Calculated properties

HSE run on Ga7P2As2Sb3 [I-4m2] finished: theoretical Eg^dir = 0.842 eV, orientationally averaged effective hole mass (harmonic average) = 0.133 m_0
AM05 run on PtRu [Pm-3m] finished: theoretical energy band gap = 0.0 eV
LDA (VWN) run on I3In2Na [Immm], (010) in-plane biaxial strain of -4.5%, no out-of-plane cell relaxation finished: theoretical energy band gap = 1.3 eV
PET-MAD-S 1.6 (machine-learned potential) run on Al4CdO8Zn [R3m] (remark: without LO-TO splitting) finished: ω_max(Γ) = 836 cm^-1
LDA run on Al3GeSr2 [R-3m] finished: enthalpy of formation = -0.4 eV/atom
LDA run on CaSiZn [P4/nmm] (remark: without LO-TO splitting) finished: ω_max(Γ) = 290 cm^-1
GGA-PBEsol run on ClCs4I4Tl [I4], +1.6% strain along the [100] axis, no transverse cell relaxation finished: E_strain = 0.928 meV/atom, tension-positive uniaxial stress = 0.356 GPa
GGA-PBEsol run on Tl3In2Cl2Br3 [Cm] finished: εs = 24
PET-OMat-S (machine-learned potential) run on ScTi5W2Zn4 [I4/mmm] finished: volume per atom = 16 Å3/atom
r²SCAN run on BaIn2Ga2 [I4/mmm], at 4 GPa finished: ΔV/V = -6.869 %
HSE run on Ge2RhSiSr [I4mm] finished: density of electronic states g(E) within roughly 0.2 eV on either side of the Fermi level = 0.297 states/eV per atom
GGA-PBEsol run on La2GaSn [Amm2] finished: density of electronic states g(E) within roughly 0.2 eV on either side of the Fermi level = 1.014 states/eV per atom, mean carrier speed at the Fermi energy = 2.373 10⁵ m/s, shear modulus (VRH average) = 27.84 GPa, Young's modulus (Voigt–Reuss–Hill average) = 71.81 GPa, polarization-averaged intraband plasma energy = 2.709 eV, ρ × λ (directional average) = 19.64 10⁻¹⁶ Ω m²
GGA-PBEsol run on Au3Hf2Pd [P4mm] finished: volume per atom = 18 Å3/atom
HSE run on Ti6N [P-31m], +1% biaxial strain in the (0001) plane finished: lowest zone-centre optic mode frequency (negative when imaginary) = 178.5 cm^-1
r2SCAN+SOC run on C6Si2VW3 [P3m1], under an applied pressure of 2.5 GPa finished: density of electronic states g(E) within roughly 0.4 eV on either side of the Fermi level = 0.457 states/eV per atom
GGA-PBEsol run on Na2NbO4Tl [I-42m] finished: average ε∞ = 3.923, orientationally averaged refractive index in the long-wavelength limit = 1.981, birefringence Δn (ne − no) = -0.014, lowest zone-centre optic mode frequency (negative when imaginary) = -25.94 cm^-1
HSE12s run on C4NbSi2Ta [P3m1], (10-10) plane strained biaxially by -3% finished: theoretical energy band gap = 0.0 eV
r2SCAN+rVV10 run on AgAu2In2Ni [P-4m2] finished: volume per atom = 20 Å3/atom
LDA run on Ge2InNbO8 [I-4m2] finished: volume per atom = 11 Å3/atom
HSE run on As2SnZn [R3m] finished: volume per atom = 26 Å3/atom; vs experiment: As2SnZn (I-42d): volume = 25.04 Å³/atom (diffraction)
SevenNet-0 (machine-learned potential) run on CoGeMnZr [F-43m], (001) plane strained biaxially by -1.5% finished: volume per atom = 14 Å3/atom
LDA (VWN) run on Ir2CuAl [P4mm] finished: density of electronic states g(E) within roughly 0.2 eV on either side of the Fermi level = 0.756 states/eV per atom, mean carrier speed at the Fermi energy = 3.591 10⁵ m/s
SevenNet-l3i5 (machine-learned potential) run on AlAs2Ga2N [Imm2], +2.25% strain along the [100] axis, no transverse cell relaxation finished: E_strain = 3.461 meV/atom, tension-positive uniaxial stress = 2.599 GPa
HSE run on As2BaCu2Sr [P-3m1] (remark: doubtful) finished: theoretical energy band gap = 0.4 eV
r²SCAN run on CGe4 [C2/m] finished: volume per atom = 18 Å3/atom
DD-r2SCANH run on F3HSi [Cmc21], under an applied pressure of 3 GPa finished: theoretical energy band gap = 13.8 eV
optB88-vdW run on MoNb2S6 [R-3] (remark: doubtful: it includes the strain energy of another functional's geometry) finished: enthalpy of formation = -1.1 eV/atom
PET-OMat-S (machine-learned potential) run on RbLaSe2 [R-3m] finished: mean κ_lat (T = 300 K) = 2.197 W/m·K, 300 K lattice thermal conductivity (LTC) transverse to the c axis = 2.620 W/m·K, κL along the c axis at 300 K = 1.350 W/m·K, average lattice thermal conductivity of the isotopically pure crystal at 300 K = 2.220 W/m·K
SCAN+rVV10 run on Si2Se3S [P21] finished: volume per atom = 26 Å3/atom
r²SCAN run on Zr5Te [C2/m] (remark: without LO-TO splitting) finished: ω_max(Γ) = 194 cm^-1
optB88-vdW run on Pt5W [P-62m], uniaxial strain ∥ [1-100]: +3% finished: volume per atom = 16 Å3/atom
rVV10 run on BiNbO4 [Cmc21], uniaxial strain ∥ [010]: +2.25% finished: E_strain = 1.881 meV/atom, tension-positive uniaxial stress = 2.271 GPa